{"formula": "I6 Pb2 Sn1", "sg": "P3m1, no. 156", "case": "biaxially strained by +4.5% in the (0001) plane, cell otherwise fixed", "xc": "MS2", "theoretical min. direct gap [eV]": 2.256}
{"formula": "ScInGa2O6", "sg": "R3", "xc": "HSE06", "theoretical min. direct gap [eV]": 4.258}
{"formula": "Al1 Ga1 In1 O6 Sc1", "sg": "Cm, no. 8", "xc": "PBEsol", "theoretical min. direct gap [eV]": 2.882}
{"formula": "Mg1 O5 Zn4", "sg": "I-4m2, no. 119", "case": "ε_biax = -1.5% in the (100) plane", "xc": "LDA", "theoretical min. direct gap [eV]": 0.892, "experimental value": "Zn0.8Mg0.2O (alloy, Fm-3m): smallest direct gap = 4.73 eV (film, abstract says band gap)"}
{"formula": "Mg1 O2 Zn1", "sg": "R3m, no. 160", "case": "ε_biax = +0.8% in the (0001) plane", "xc": "PBE", "theoretical min. direct gap [eV]": 1.704, "experimental value": "Mg1 O2 Zn1 (alloy, P63mc): band gap = 4.5 eV (film)"}
{"formula": "S2 Se1 Zn3", "sg": "P3m1, no. 156", "xc": "HSE06@PBE", "theoretical min. direct gap [eV]": 2.681}
{"formula": "Al1 As5 Ga1 In3", "sg": "R3m, no. 160", "case": "in the In3GaAlP5 lattice", "xc": "PBE0", "theoretical min. direct gap [eV]": 1.809}
{"formula": "Mg1 O1", "sg": "P42/mnm, no. 136", "case": "[001] axis strained uniaxially by -1%", "xc": "PBEsol", "theoretical min. direct gap [eV]": 3.408, "experimental value": "unstrained Mg1 O1 (rock-salt, Fm-3m): band gap = 7.8 eV (approximate)"}
{"formula": "As4Se3S3", "case": "sheet, +2% uniaxial strain along a shortest lattice vector", "xc": "PBE0@PBE", "theoretical min. direct gap [eV]": 3.530}
{"formula": "Cd1 Te2 Zn1", "sg": "P-4m2, no. 115", "case": "[001] axis strained uniaxially by +0.8%", "xc": "MS2", "theoretical min. direct gap [eV]": 1.164}
{"formula": "Al1 In1 Sb2", "sg": "R3m, no. 160", "case": "under 1 GPa", "xc": "HSE06@PBE", "theoretical min. direct gap [eV]": 0.934}
{"formula": "Te1 Zn1", "case": "ε_biax = -0.75% in the (001) plane", "xc": "GW (G0W0@PBE)", "theoretical min. direct gap [eV]": 1.967, "experimental value": "unstrained Te1 Zn1 (zincblende, F-43m): band gap = 2.3 eV"}
{"formula": "Al1 As1 Ga1 P1", "sg": "Pmc21, no. 26", "case": "under 2 GPa", "xc": "HSE06@PBE", "theoretical min. direct gap [eV]": 2.046}
{"formula": "orthorhombic GeS", "sg": "Pnma, no. 62", "xc": "HSE06", "theoretical min. direct gap [eV]": 1.766, "experimental value": "smallest direct gap = 1.59 eV (single crystal, 295 K, photoreflectance)"}
{"formula": "Ba1 F4 Sn1", "sg": "P21, no. 4", "xc": "HSEsol", "theoretical min. direct gap [eV]": 5.311}
{"formula": "Cd1 Mg5 O6", "sg": "Cmmm, no. 65", "xc": "PBEsol", "theoretical min. direct gap [eV]": 3.325}